Simulation summary

- hexagonal Be3N2: PBEsol+D3(BJ) computed energy band gap 3.24 eV [experimental value: Be3N2 (Ia-3): band gap = 3.8 eV (film, ellipsometry)]
- InCd2NaSe3S (Cm): HSE06 computed energy band gap 2.02 eV
- SnNaSb (R3m): HSE06 computed energy band gap 0.22 eV
- MgGaAlSeSTe2 (P1), +1% biaxial strain in the (010) plane: HSE06 computed energy band gap 2.61 eV
- rhombohedral BiFeO3 (R3c): r²SCAN+rVV10 computed energy band gap 1.89 eV
- MgCdZn2S4 (R3m): DSH computed energy band gap 3.61 eV
- LiRb2TeH (P4/mmm): r²SCAN computed energy band gap 1.17 eV
- Au2Y2SO3 (Pm): HISS+SOC computed energy band gap 3.46 eV
- Cu2BeCl4 (I-42m), at 16 GPa: HSE06 computed energy band gap 4.54 eV
- Ru4W3Ta2 (P-3m1), at the lattice parameters of Ta2W3Mo4: HISS computed energy band gap 0.00 eV
- Mg2In3AlO8 (R-3m), on the lattice of Cd2In3AlO8: PBE0 computed energy band gap 3.98 eV
- Ra2AsI (R-3m): HSE06 computed energy band gap 1.92 eV
- Ti2Al2CN (Imm2): HSE06 computed energy band gap 0.00 eV
- NaBSiS4 (I-4): HSE06 computed energy band gap 4.57 eV
- akimotoite (MgSiO3) (R-3), +1.5% uniaxial strain along [1-100], other dimensions held: HSE06 computed energy band gap 7.89 eV [experimental value: unstrained MgSiO3 (enstatite, Pbca): band gap = 8.8 eV (300 K, normal-incidence specular reflectance)]
- Na2KAs (R3m): SCAN computed energy band gap 0.27 eV